DFT results

According to DFT (PBEsol), orthorhombic CoBiTe (space group Pmn21) has a formation energy per atom of -0.15 eV/atom. According to r2SCAN meta-GGA, tetragonal B4PAsSb2 (space group I-42m) (+3% biaxial strain in the (001) plane) has an elastic strain energy of 21.78 meV/atom and a mean in-plane stress (negative in compression) of 7.303 GPa. According to DFT (PBEsol), GaAs (+0.75% shear strain between [110] and [001]) (remark: without LO-TO splitting) has a maximum zone-center phonon frequency (no LO-TO splitting) of 265 1/cm. When unstrained GaAs (F-43m) is measured, the highest zone-centre phonon is 269.1 cm⁻¹ (polycrystal, 295 K, micro-Raman). At the r²SCAN+rVV10 level, rhombohedral Bi3AsSe3Te3 (space group R3m) shows an average electron effective mass of 0.12 m₀. According to PET-MAD-S 1.6 (machine-learned potential), monoclinic CsHgBrCl2 (space group P21/m) has an elastic-constant Debye temperature TD of 97.03 K. According to r2SCAN meta-GGA, orthorhombic Pt2B (space group Pnnm) has an a of 4.251 Å, a b of 5.627 Å, a cell parameter along the c axis of 3.283 Å, a density of 16.96 g/cm3, a mean NN distance of 2.156 Å and an average nearest-neighbor distance around Pt (CN = 3) of 2.162 Å. At the DFT (PBEsol) level, trigonal Li3CeBi2 (space group P-3m1) (-0.75% biaxial strain in the (10-10) plane) shows a lowest optical-branch frequency at the BZ center (negative for an imaginary mode) of 66.03 1/cm. According to PBEsol on HSE06 bands+SOC, tetragonal InGaAl2N4 (space group P-42m) (+2% biaxial strain in the (001) plane) has a directionally averaged electron mobility at 300 K of 1103 cm² V⁻¹ s⁻¹, an average electron mobility in the strained plane at 300 K of 1159 cm² V⁻¹ s⁻¹, an electron mobility perpendicular to the strained plane at 300 K of 992.1 cm² V⁻¹ s⁻¹, a one-third of the trace of the hole mobility tensor at 300 K of 37.24 cm² V⁻¹ s⁻¹, an average μh in the strain plane at 300 K of 36.84 cm² V⁻¹ s⁻¹ and an out-of-plane hole mobility at 300 K (normal to the strain plane) of 38.03 cm² V⁻¹ s⁻¹. According to HSE06 hybrid DFT, trigonal GaAl3As4 (space group P-3m1) has a formation energy per atom of -0.24 eV/atom. At the PET-OMat-S (machine-learned potential) level, tetragonal Mn2CoZn (space group P4mm) shows an elastic modulus C44 of 113.5 GPa and a Poisson's ratio (Voigt–Reuss–Hill average) of 0.211. At the MACE-MPA-0 (machine-learned potential) level, monoclinic Ca2IrRhAg (space group Cm) shows a mean atomic volume of 21.8 Å³/atom. According to RS-DDH, orthorhombic Na2LiTlI4 (space group Cmmm) (+0.5% biaxial strain in the (010) plane) has a calculated smallest direct gap of 4.794 eV. At the HSE06 hybrid DFT level, rhombohedral BaPdCdGa (space group R3m) (-1% uniaxial strain along [0001]) (remark: without LO-TO splitting) shows a maximum zone-center phonon frequency (no LO-TO splitting) of 159 1/cm. According to HSE06 hybrid DFT, triclinic CuNb2O6 (space group P-1) (remark: not the ground state) has a net magnetic moment μ of 0.11 μ_B/atom. At the DFT (PBEsol) level, Ti3Ru (space group Pm-3n) shows a lowest optical-branch frequency at the BZ center (negative for an imaginary mode) of 76.88 1/cm. At the SevenNet-l3i5 (machine-learned potential) level, Pd4Ag3Au (space group R-3m) shows an elastic-constant Debye temperature TD of 248.0 K.